Computed values

DFT (PBEsol) predicts that NiTa$_2$O$_6$ (nickel tantalate) [Cmmm] (remark: not the ground state) has a magnetic moment of 0.22 μB per atom.

DFT (r2SCAN) gives Co$_2$In$_3$MnS$_8$ [R-3m] a magnetic moment of 0.71 μB per atom.

DFT (r2SCAN) gives GdCuO$_2$ [P6$_3$/mmc] a magnetic moment of 1.75 μB per atom.

DFT (PBEsol) predicts that Co6Cu2FeNi [Amm2] (on the lattice of Co6Pd2FeNi) has a magnetic moment of 1.31 μB per atom.

DFT (r2SCAN) predicts that Fe14CoNi [I4/mmm] (-1% biaxial strain in the (001) plane) has a magnetic moment of 2.43 μB per atom.

hybrid DFT (HSE06) gives FeIrZn$_4$ [C2/m] a magnetic moment of 0.00 μB per atom.

DFT (PBEsol) gives CrAu$_7$ [P4/mmm] a magnetic moment of 0.54 μB per atom.

WC predicts that MnCo$_2$Ni$_9$ [P4/mmm] (at 4 GPa) has a magnetic moment of 1.02 μB per atom.

DFT (PBEsol) gives CoFe [Cmme] a magnetic moment of 2.09 μB per atom. As measured, Fe0.5Co0.5 (Pm-3m) has a saturation moment per atom of 2.42 μB (magnetization).

DFT (PBEsol) predicts that Ba$_2$LuRuO$_6$ [P4/mmm] has a magnetic moment of 0.24 μB per atom.

DFT (LDA) gives TiNiCo2 [P4/mmm] (on the lattice of TiRhCo2) a magnetic moment of 0.43 μB per atom.

DFT (PBEsol) gives MnCo2B4 [Immm] (spins 90° spiral) a magnetic moment of 0.00 μB per atom.